Computed values

Task: estimate the r²SCAN result for rhombohedral BaEuF4 in R-3m, No. 166 (remark: the magnetic order is undecided).
Answer: maximum local magnetic moment 6.78 μ_B, saturation magnetization 0.75 T and energetic preference for ferromagnetism over the lowest-lying alternative ordering 0.0 meV per magnetic atom

Q: What does r²SCAN give for rhombohedral Ag2CrIO6 in R3, No. 146?
A: The maximum local magnetic moment is 2.35 μ_B, the saturation magnetization is 0.00 T and the energetic preference for ferromagnetism over the lowest-lying alternative ordering is -15 meV per magnetic atom.

Q: What does r²SCAN give for L12 FeNi3 in Pm-3m?
A: The maximum local magnetic moment is 3.19 μ_B, the saturation magnetization is 1.43 T, the magnitude of the spin polarisation of the Fermi-level density of states is 58 % and the energetic preference for ferromagnetism over the lowest-lying alternative ordering is 101 meV per magnetic atom.
Experimentally, FeNi3 (Pm-3m) has an ordered moment of 2.97 μB (Cu3Au type, for Fe, ordered, neutron diffraction) and a saturation magnetisation of 1.21 T (aged for maximum atomic ordering, approximate value).

Q: What does r²SCAN give for monoclinic GeMn2O8Zn2 in C2/m, No. 12?
A: The maximum local magnetic moment is 2.44 μ_B, the saturation magnetization is 0.00 T and the energetic preference for ferromagnetism over the lowest-lying alternative ordering is -14 meV per magnetic atom.

Task: estimate the r²SCAN result for cubic Co3Mn in Fm-3m, No. 225.
Answer: maximum local magnetic moment 3.36 μ_B, saturation magnetization 2.30 T, magnitude of the spin polarisation of the Fermi-level density of states 55 % and energetic preference for ferromagnetism over the lowest-lying alternative ordering 218 meV per magnetic atom
Experiment gives Co0.75Mn0.25 (alloy, Fm-3m) an ordered moment of 0.6 μB (for Co, average moment) and a saturation moment per atom of 0.5 μB (magnetisation).

Q: What does HSE give for monoclinic AlMoO3 in Cm, No. 8?
A: The maximum local magnetic moment is 1.66 μ_B, the saturation magnetization is 0.00 T and the energetic preference for ferromagnetism over the lowest-lying alternative ordering is -202 meV per magnetic atom.

Task: estimate the r²SCAN result for monoclinic FeNiSi2 in P21, No. 4 (remark: the magnetic order is undecided).
Answer: maximum local magnetic moment 0.50 μ_B, saturation magnetization 0.00 T, magnitude of the spin polarisation of the Fermi-level density of states 0.00 % and energetic preference for ferromagnetism over the lowest-lying alternative ordering -2 meV per magnetic atom

Task: estimate the r2SCAN+U result for Mn2O3 in R-3.
Answer: maximum local magnetic moment 4.06 μ_B, saturation magnetization 0.00 T and energetic preference for ferromagnetism over the lowest-lying alternative ordering -18 meV per magnetic atom
In experiments on Mn2O3 (Pbca), the ordered moment is 4.2 μB (for Mn, 2 K, neutron powder diffraction).

Task: estimate the GGA-PBEsol result for Co3Mn3Ge2Te4 in P-6m2 (remark: the magnetic order is undecided).
Answer: maximum local magnetic moment 2.38 μ_B, saturation magnetization 0.10 T, magnitude of the spin polarisation of the Fermi-level density of states 47 % and energetic preference for ferromagnetism over the lowest-lying alternative ordering -1 meV per magnetic atom

Task: estimate the r2SCAN+U result for trigonal MgMnO6Te in P312, No. 149.
Answer: maximum local magnetic moment 2.59 μ_B, saturation magnetization 0.00 T and energetic preference for ferromagnetism over the lowest-lying alternative ordering -3 meV per magnetic atom

Q: What does r²SCAN give for Mg2Ta2V2O9 in P-3c1?
A: The maximum local magnetic moment is 2.00 μ_B, the saturation magnetization is 0.00 T and the energetic preference for ferromagnetism over the lowest-lying alternative ordering is -59 meV per magnetic atom.

Q: What does r2SCAN+U give for rhombohedral NaO2V in R-3m, No. 166 (remark: the magnetic order is undecided)?
A: The maximum local magnetic moment is 1.52 μ_B and the saturation magnetization is 0.00 T.
Experiment gives NaO2V (C2/m) an ordered moment of 0.98 μB (powder, for V).

Q: What does r²SCAN give for ScMn3Co4Sb4 in P-43m?
A: The maximum local magnetic moment is 3.82 μ_B, the saturation magnetization is 0.46 T, the magnitude of the spin polarisation of the Fermi-level density of states is 35 % and the energetic preference for ferromagnetism over the lowest-lying alternative ordering is 38 meV per magnetic atom.

Q: What does r²SCAN give for LuYCo4 in F-43m?
A: The maximum local magnetic moment is 1.47 μ_B, the saturation magnetization is 0.53 T, the magnitude of the spin polarisation of the Fermi-level density of states is 70 % and the energetic preference for ferromagnetism over the lowest-lying alternative ordering is 50 meV per magnetic atom.

Task: estimate the r²SCAN result for cubic Fe3Ir in Fm-3m, No. 225.
Answer: maximum local magnetic moment 3.08 μ_B, saturation magnetization 2.20 T, magnitude of the spin polarisation of the Fermi-level density of states 18 % and energetic preference for ferromagnetism over the lowest-lying alternative ordering 177 meV per magnetic atom

Q: What does r2SCAN+rVV10 give for trigonal MoSe10Ta4 in P-3m1, No. 164 (remark: the magnetic order is undecided)?
A: The maximum local magnetic moment is 0.39 μ_B, the saturation magnetization is 0.06 T, the magnitude of the spin polarisation of the Fermi-level density of states is 13 % and the energetic preference for ferromagnetism over the lowest-lying alternative ordering is -10 meV per magnetic atom.

Q: What does r²SCAN give for tetragonal CoH4Ni2 in P4/mmm, No. 123?
A: The maximum local magnetic moment is 1.32 μ_B, the saturation magnetization is 0.00 T, the magnitude of the spin polarisation of the Fermi-level density of states is 0.00 % and the energetic preference for ferromagnetism over the lowest-lying alternative ordering is -16.8 meV per magnetic atom.

Q: What does r2SCAN+U give for orthorhombic sodium cobalt oxide in Pna21, No. 33?
A: The maximum local magnetic moment is 2.75 μ_B, the saturation magnetization is 0.00 T and the energetic preference for ferromagnetism over the lowest-lying alternative ordering is -187.5 meV per magnetic atom.

Task: estimate the r²SCAN result for monoclinic Cu7Ge8MgO24 in P2/m, No. 10.
Answer: maximum local magnetic moment 0.68 μ_B, saturation magnetization 0.00 T and energetic preference for ferromagnetism over the lowest-lying alternative ordering -27 meV per magnetic atom

Task: estimate the r²SCAN result for rhombohedral As3GaMn2Sr in R3m, No. 160.
Answer: maximum local magnetic moment 4.12 μ_B, saturation magnetization 0.00 T, magnitude of the spin polarisation of the Fermi-level density of states 0.00 % and energetic preference for ferromagnetism over the lowest-lying alternative ordering -138 meV per magnetic atom

Task: estimate the r²SCAN result for tetragonal Ge3Mo2 in P-4c2, No. 116 (remark: the magnetic order is undecided).
Answer: maximum local magnetic moment 0.41 μ_B, saturation magnetization 0.00 T, magnitude of the spin polarisation of the Fermi-level density of states 0.00 % and energetic preference for ferromagnetism over the lowest-lying alternative ordering -0.3 meV per magnetic atom

Task: estimate the HSE result for LiTiPtGa in I-4m2.
Answer: maximum local magnetic moment 1.23 μ_B and saturation magnetization 0.00 T

Q: What does r²SCAN give for rhombohedral AlMn3V4 in R3m, No. 160?
A: The maximum local magnetic moment is 2.73 μ_B, the saturation magnetization is 0.39 T and the magnitude of the spin polarisation of the Fermi-level density of states is 1 %.

Q: What does r2SCAN+rVV10 give for monoclinic Ir5Se8 in C2/m, No. 12?
A: The maximum local magnetic moment is 0.30 μ_B, the saturation magnetization is 0.00 T, the magnitude of the spin polarisation of the Fermi-level density of states is 0.00 % and the energetic preference for ferromagnetism over the lowest-lying alternative ordering is -22 meV per magnetic atom.

Task: estimate the r2SCAN+U+rVV10 result for Co3Si4O10Cl2 in P-1 (remark: the magnetic order is undecided).
Answer: maximum local magnetic moment 2.60 μ_B, saturation magnetization 0.46 T and energetic preference for ferromagnetism over the lowest-lying alternative ordering 0.0 meV per magnetic atom

Q: What does r²SCAN give for trigonal Ba4Nb4O24Pb3Ti4 in P-3m1, No. 164 (remark: the magnetic order is undecided)?
A: The maximum local magnetic moment is 0.09 μ_B, the saturation magnetization is 0.00 T, the magnitude of the spin polarisation of the Fermi-level density of states is 40 % and the energetic preference for ferromagnetism over the lowest-lying alternative ordering is 3 meV per magnetic atom.

Task: estimate the r²SCAN result for hexagonal HfScTi in P-6m2, No. 187.
Answer: maximum local magnetic moment 0.60 μ_B, saturation magnetization 0.00 T, magnitude of the spin polarisation of the Fermi-level density of states 0.00 % and energetic preference for ferromagnetism over the lowest-lying alternative ordering -9 meV per magnetic atom

Task: estimate the r²SCAN result for tetragonal InNb2O6 in P42/mnm, No. 136 (remark: the magnetic order is undecided).
Answer: maximum local magnetic moment 0.23 μ_B, saturation magnetization 0.11 T, magnitude of the spin polarisation of the Fermi-level density of states 50 % and energetic preference for ferromagnetism over the lowest-lying alternative ordering 0.0 meV per magnetic atom

Q: What does r2SCAN+U give for monoclinic trivanadium heptoxide in C2/c, No. 15 (remark: the magnetic order is undecided)?
A: The maximum local magnetic moment is 0.71 μ_B, the saturation magnetization is 0.10 T and the energetic preference for ferromagnetism over the lowest-lying alternative ordering is 0.0 meV per magnetic atom.

Q: What does r²SCAN give for rhombohedral Mo6S8Yb in R-3, No. 148 (remark: the magnetic order is undecided)?
A: The maximum local magnetic moment is 0.36 μ_B, the saturation magnetization is 0.02 T, the magnitude of the spin polarisation of the Fermi-level density of states is 42 % and the energetic preference for ferromagnetism over the lowest-lying alternative ordering is 1 meV per magnetic atom.
When it is measured, the ordered moment is 1.7 μB (Chevrel phase, for Yb, on Yb3+ ions only, about half of the Yb, Mössbauer spectroscopy).

Task: estimate the r²SCAN result for trigonal Ba2LaTe2Zn in P-3m1, No. 164.
Answer: maximum local magnetic moment 0.19 μ_B, saturation magnetization 0.00 T, magnitude of the spin polarisation of the Fermi-level density of states 0.00 % and energetic preference for ferromagnetism over the lowest-lying alternative ordering -25 meV per magnetic atom

Task: estimate the r²SCAN result for orthorhombic CaGeMn in Pnma, No. 62.
Answer: maximum local magnetic moment 4.01 μ_B, saturation magnetization 0.00 T and energetic preference for ferromagnetism over the lowest-lying alternative ordering -230 meV per magnetic atom
Measurements on CaGeMn (P4/nmm) find an ordered moment of 3.34 μB (powder, for Mn, neutron diffraction).